Simulation summary

When 2H-WSSe is calculated with LDA, the calculated min. direct gap is 1.626 eV. Measurements on WSSe (alloy, P63/mmc) find an optical gap of 1.77 eV (1 layer, micro-photoluminescence peak).
We ran WC on safflorite (CoAs2) (Pnnm) and found that its atomic volume is 15 Å³ per atom. Experiment gives CoAs2 (P21/c) a volume of 15.42 Å³/atom (diffraction).
When MnB2 (P6/mmm) (at 5 GPa) is calculated with GGA-PBEsol, the electronic density of states near the Fermi level (within about 0.4 eV) is 0.273 states/eV per atom and the highest spin moment of any atom is 2.111 Bohr magnetons. As measured, MnB2 (P6/mmm) at ambient pressure has an ordered moment of 2.6 μB (powder, for Mn, neutron diffraction).
We ran GGA-PBEsol on ZnMg2O3 (P-3m1) (+2% (0001) biaxial strain, out-of-plane dimension fixed) and found that its strain-induced change in total energy is 7.916 meV per atom and its mean in-plane normal stress in the tension-positive convention is 5.693 GPa.
When a sheet of Sc2PCl2I (-1.5% biaxial strain in its plane) is calculated with GLLB-SC, the calculated min. direct gap is 1.835 eV.
We ran r²SCAN on Cu2CsI3 (Cmcm) (ε_biax = +1.5% in the (010) plane) and found that its lattice constant a is 11.60 Å, its cell length b is 13.63 Å, its unit cell dimension c is 5.594 Å, its D_calc is 4.812 g/cm3, its nearest-neighbor distance averaged over all atoms is 2.837 Å and its minimum first-shell distance around Cs is 3.911 Å. In experiments on Cu2CsI3 (Cmcm), a = 10.548, b = 13.172, c = 6.097 Å (diffraction, on the paper's own axes). In experiments on unstrained Cu2CsI3 (Cmcm), the density is 5.01 g/cm³ (single crystal).
We ran PET-OMat-S (machine-learned potential) on FePt2Mn (P4/mmm) (remark: not the ground state) and found that its atomic volume is 13 Å³ per atom.
We ran LDA on Pb2Si3C4Ge (P3m1) and found that its electronic density of states near the Fermi level (within about 0.2 eV) is 0.155 states/eV per atom.
We ran GGA-PBE on NiPtSi2 (P21) (ε_biax = +2% in the (001) plane) and found that its calculated bandgap energy is 0.0 eV.
We ran GGA-PBE on a 2D sheet of ordered Sb2Se1.5Te1.5 (ε_xx = +2.25%, other strain components zero, x ∥ shortest lattice vector) and found that its strain-induced change in total energy is 2.949 meV per atom and its uniaxial stress (tension positive) is 1.381 N/m.
When HgKRbO2 (I4mm) (uniaxial strain ε = +1.2% along [001]) is calculated with GGA-PBE, the lowest q = 0 optical phonon frequency ν_opt (minus sign if imaginary) is 63.75 cm^-1, the mean electronic dielectric constant ε_∞ is 3.026, the direction-averaged n(0) is 1.739 and the refractive index difference n_e − n_o is 0.223.
When Ni3Pt3FeMn (P4mm) is calculated with PW91, the electronic density of states near the Fermi level (within about 0.2 eV) is 0.765 states/eV per atom, the spin polarization ratio near the Fermi energy is -26.17 % and the highest spin moment of any atom is 3.383 Bohr magnetons.
When Zn2MgSSe2 (P3m1) is calculated with r²SCAN (remark: without LO-TO splitting), the ω_max(Γ) is 345 cm^-1.
When SnZnMgSiO6 (R3) is calculated with MACE-MPA-0 (machine-learned potential), the B_0 is 156 GPa.
When Hf4SSe7 (P3m1) (+2% biaxial strain in the (0001) plane, other dimensions held) is calculated with optB88-vdW, the calculated min. direct gap is 1.355 eV.
When NaMoCs2F6 (Fm-3m) is calculated with MACE-MPA-0 (machine-learned potential), the modulus of rigidity (Hill average) is 20.22 GPa, the VRH Young's modulus is 51.50 GPa, the C11 is 59.20 GPa, the C12 is 27.31 GPa, the C44 is 23.69 GPa and the Poisson's ratio from the Hill-averaged bulk and shear moduli is 0.274.
When NiCoMn2 (Pmmm) (ε_biax = +2.25% in the (100) plane) is calculated with GGA-PBE, the first-shell Ni bond distance (max.) is 2.579 Å and the out-of-plane strain ε_⊥ for the (100) orientation is -0.667 %.
We ran rSCAN on orthorhombic GeSe (uniaxial strain ε = +1.5% along [001]) and found that its calculated min. direct gap is 1.036 eV. In experiments on unstrained GeSe (orthorhombic layered, Pnma), the smallest direct gap is 1.21 eV (300 K, photoreflectance).
We ran PET-OMat-S (machine-learned potential) on sphalerite ZnTe and found that its atomic volume is 30 Å³ per atom. In experiments on it, the volume is 28.08 Å³/atom (diffraction).
We ran rVV10 on MoWSTe3 (P3m1) (uniaxial strain ε = -2.4% along [1-100]) and found that its atomic volume is 24 Å³ per atom.
We ran GGA-PBE on IrPt7Ge2Si6 (Pm) and found that its average Pt-site bond length (10 nearest neighbors) is 2.711 Å.
When AlSc2N3 (Immm) (ε_biax = -1.5% in the (001) plane) is calculated with GGA-PBEsol, the calculated min. direct gap is 1.410 eV.
When MoW3Se4Te4 (Pm) (+2.4% axial strain along [100] at fixed cross-section) is calculated with HSE06@PBE, the calculated min. direct gap is 1.385 eV.
When AlVHfC (P-6m2) (P3m1 atomic arrangement with 0% mixed pairs) is calculated with optB88-vdW (remark: doubtful: it includes the strain energy of another functional's geometry), the E_form is -0.6 eV per atom.